Within optB88-vdW, ordered In₀.₅Ga₀.₅Se [P3m1] (-0.75% biaxial strain in the (0001) plane) is found to have a calculated bandgap of 0.7 eV. ordered PbHgS₁.₅Se₀.₅ [P3m1] (on the lattice of Pb2Cd2S3Se) was studied in GLLB-SC, where its calculated bandgap equals 1.0 eV. Ta₂O₅ [Pbam] was studied in PBE0@PBE, where its calculated bandgap equals 5.5 eV. Experimentally, Ta2O5 (phase not stated) has a band gap of 3.9 eV. WMoS2Se2 [P3m1] (-4.5% biaxial strain in the (0001) plane, other dimensions held) was studied in HSE06, where its calculated bandgap equals 1.2 eV. As measured, WMoS2Se2 (alloy, P63/mmc) has an optical gap of 1.74 eV (nanostructure, UV-Vis absorbance).